Calculated properties

Compound; Space group; System; Method; Remark; Result; measured
calcium thioaluminate; I422, No. 97; [100] axis strained uniaxially by +0.8%; r2SCAN; doubtful; electron effective mass m* 0.56 m_0; -
rhombohedral CuLaO₃; -; -; r2SCAN; -; cell volume per atom 11.5 Å³/atom; volume = 11.54 Å³/atom (diffraction)
SnSi2O6; C222; +2.4% biaxial strain in the (001) plane; HSE06@PBE; -; calculated smallest valence-to-conduction band gap at the same k-point 5.201 eV; -
AlMg₂NaSeS₃; Cm, No. 8; +2% biaxial strain parallel to (010), zero out-of-plane strain; r2SCAN; -; "total energy per atom referenced to zero strain 5.930 meV/atom; average in-plane stress (tensile positive) 2.017 GPa"; -
Ti₇Pt; Fm3̄m, No. 225; -; EAM (force field); -; "Voigt–Reuss–Hill shear modulus 32.46 GPa; modulus of elasticity (Hill average) 88.54 GPa; C11 127.8 GPa; C12 98.92 GPa; C44 55.32 GPa; ν (Hill average) 0.364"; -
AlScLu₂O₆; C2/m, No. 12; uniaxial strain ∥ [010]: +3%, transverse dimensions constant; r2SCAN; -; "avg. NN distance r_NN 1.992 Å; shortest bond length from Lu to its first coordination sphere 2.168 Å; maximum distance from Lu to its first-shell neighbors 2.277 Å"; -
Be₂STe; I4̄2d, No. 122; -; LDA; doubtful: it includes the strain energy of another functional's geometry; ΔE_f -0.72 eV per atom; -
Ta2WFe; P4/mmm; spins alternating (001) planes; BLYP+SOC; doubtful: it includes the strain energy of another functional's geometry; ΔE relative to the FM-initialized calculation 6.17 meV per Fe atom; -
Heusler AlCu₂Ti; -; (111) plane strained biaxially by +2.4%; MACE-MPA-0 (machine-learned potential); -; cell volume per atom 14.3 Å³/atom; unstrained AlCu2Ti (Fm-3m): volume = 13.66 Å³/atom (diffraction)
WSe2; P-6m2; -; GW (G₀W₀@PBEsol); -; calculated E_g 1.73 eV; WSe2 (P-6m2): optical gap = 1.66 eV (film, 1 layer, 300 K, micro-photoluminescence)
ZnRu₃Hf₄; P4/mmm, No. 123; external pressure of 8 GPa; r2SCAN; -; density of electronic states g(E) within roughly 0.2 eV on either side of the Fermi level 0.214 states/eV per atom; -
Ag2HgGeSe4; Pmn21; -; B1WC; -; calculated smallest valence-to-conduction band gap at the same k-point 0.154 eV; -
WTaN₂; Imm2, No. 44; -; BEEF-vdW; -; ΔE_f -0.54 eV per atom; -
Al₄Ga₂P₃Sb₃; Pmm2, No. 25; -; PBEsol; -; electron effective mass m* 0.13 m_0; -
In3Y4Fe2; P2/m; -; MS-B86bl; -; "density of electronic states g(E) within roughly 0.2 eV on either side of the Fermi level 0.616 states/eV per atom; near-E_F spin polarization -14.90 %; largest atomic spin magnetic moment 2.093 μB"; -
PtS; P63mc; -; RPA@r2SCAN; -; ΔE_f 0.08 eV per atom; PtS (P42/mmc): formation enthalpy = -20.18 kcal/mol (298 K)
MoMgN₂; P6₃/mmc, No. 194; -; r2SCAN; -; "threshold energy for strong absorption (10 per micrometer) 2.238 eV; spectral reflectance at 589 nm 37.38 %; refractive index n (λ = 589 nm) 4.127; 589 nm extinction coefficient 0.275; refractive index n (λ = 193 nm) 2.427; 193 nm extinction coefficient 2.081"; -
CoMnVGe; P4mm, No. 99; -; r2SCAN; -; "density of electronic states g(E) within roughly 0.2 eV on either side of the Fermi level 0.720 states/eV per atom; average v_F 2.345 10⁵ m/s; Voigt–Reuss–Hill shear modulus 97.99 GPa; modulus of elasticity (Hill average) 258.1 GPa; C11 336.3 GPa; C12 209.8 GPa"; -
lead metatantalate; P4/mmm, No. 123; -; r2SCAN0; -; calculated E_g 4.41 eV; -
AgCu2In5; Cm; -2.4% biaxial strain in the (001) plane, other dimensions held; HSE12; -; calculated E_g 0.00 eV; -
Cu₅Au; P6̄2m, No. 189; -; HSE06; -; bulk modulus B_0 129 GPa; -
VNbB₂; P2₁/m, No. 11; P21/m ordering, 60% unlike pairs; RPA@r2SCAN; -; relative energy E_rel (reference: Amm2 ordering) 13.57 meV/atom; -
SnCr₇; I4/mmm, No. 139; -; SOGGA; doubtful; "density of electronic states g(E) within roughly 0.2 eV on either side of the Fermi level 0.496 states/eV per atom; near-E_F spin polarization -37.95 %; largest atomic spin magnetic moment 1.466 μB"; -
PbCaSr; Pnma, No. 62; -; PBEsol; -; calculated E_g 0.23 eV; -
Pt₂SnS₄Se₂; P3m1, No. 156; (0001) plane strained biaxially by -0.75%; PET-MAD-S 1.6+D3(BJ) (machine-learned potential); -; cell volume per atom 20.6 Å³/atom; -
Li2HgSiSSe3; Cm; -; MACE-MPA-0 (machine-learned potential); without LO-TO splitting; highest phonon wavenumber at q = 0 (without LO–TO splitting) 464 cm^-1; -
Ag12Zn3Sn; P4/mmm; -; PBEsol; -; "a-axis length 4.147 Å; lattice constant c 15.28 Å; crystal density 10.17 g/cc; avg. NN distance r_NN 2.800 Å"; -
Sn₂NbTaY₂; P4̄m2, No. 115; [110]–[001] shear strain: +4.5%; PET-MAD-S 1.6 (machine-learned potential); -; "total energy per atom referenced to zero strain 6.435 meV/atom; τ_shear 1.940 GPa"; -
ScAlBr6; Fm-3m; -; r2SCAN; -; cell volume per atom 33.9 Å³/atom; -
SnIrMnHf; F4̄3m, No. 216; -; r2SCAN; -; electron effective mass m* 1.96 m_0; -
Sr₅SSe₄; Immm, No. 71; constrained to the Ba₅SSe₄ lattice; N12-SX; -; calculated E_g 3.31 eV; -
PtSn₄S₁₀; C2/m, No. 12; -; optB88-vdW; -; calculated E_g 1.33 eV; -